Simulation summary

Pt2Cu3Bi2Sb4 (P-3m1) / r²SCAN+D4 / average volume per atom 22 Å³ per atom
KLa7Pt2Rh2Te6 (P-3m1) / r²SCAN+D4 / average volume per atom 31 Å³ per atom
Eu3ClF6 (P6_3/m) / r²SCAN / average volume per atom 16 Å³ per atom
Sc18Sn4N17 (P4/mmm) / r²SCAN+rVV10 / average volume per atom 13 Å³ per atom
ZnNi9O10 (P-1) / HSE / average volume per atom 9 Å³ per atom
CsBa2Ir2Si7 (Cmcm) / GGA-PBEsol / average volume per atom 22 Å³ per atom
ScIr2Al (Fm-3m) / r²SCAN / average volume per atom 15 Å³ per atom
Y2Ta3Ge4 (P2_1/c) / r²SCAN / average volume per atom 19 Å³ per atom
K5H(CN2)2 (P4/ncc) / r²SCAN+rVV10 / average volume per atom 18 Å³ per atom; vs observed: volume 19.01 Å³/atom (293 K, diffraction)
Na3GeTe3 (P2_1/c) / r²SCAN+rVV10 / average volume per atom 31 Å³ per atom
Mg6NiFeO8 (Immm) / r²SCAN+U / average volume per atom 9 Å³ per atom
HfZr2C3 (Immm) / r²SCAN / average volume per atom 13 Å³ per atom